DFT results

formula, symmetry, case, theory, remark, top optical phonon [cm-1], measured
trigonal Nb3 S5 Te3 Zr1, P3m1, -, rVV10, without LO-TO splitting, 345, -
InVO4-V, -, (001) in-plane biaxial strain of +3%, PBEsol, without LO-TO splitting, 773, unstrained InVO4 (Cmcm): highest zone-centre phonon = 918 cm⁻¹ (Raman)
orthorhombic Cu2 Mg1 S2 Se2 Ti1, Fmm2, -, PET-OMat-S+D3(BJ) (machine-learned potential), without LO-TO splitting, 412, -
scheelite-type CaMoO4, -, -1% strain applied along the [001] axis, r2SCAN, without LO-TO splitting, 895, unstrained CaMoO4 (I41/a): highest zone-centre phonon = 877 cm⁻¹ (Raman spectroscopy)
PdAg3Zn4, P4/mmm, -, N12, without LO-TO splitting, 174, -
orthorhombic Ba1 Cu2 Ge1 Se4, I222, (001) in-plane biaxial strain of +0.75%, r2SCAN, without LO-TO splitting, 274, -
hexagonal F6 In1 Th1 Tl1, P-6, (0001) in-plane biaxial strain of +3%, PET-OMat-S (machine-learned potential), without LO-TO splitting, 412, -
monoclinic La1 O9 Sc5, Cm, "ε = -2.4% along [010], all other strain components zero", PBEsol, without LO-TO splitting, 686, -
rhombohedral Te2 Zr1, R-3m, -1.2% strain applied along the [11-20] axis, HSE06+D3(BJ), without LO-TO splitting, 236, -
tetragonal Al1 V2, I4/mmm, -, r2SCAN, without LO-TO splitting, 356, -
tetragonal C3 Si2, I-4m2, -, PBEsol, without LO-TO splitting, 1009, -
β-cristobalite SiO2, I-42d, -, r2SCAN, without LO-TO splitting, 1130, SiO2 (P42/mnm): highest zone-centre phonon = 966.2 cm⁻¹ (Raman)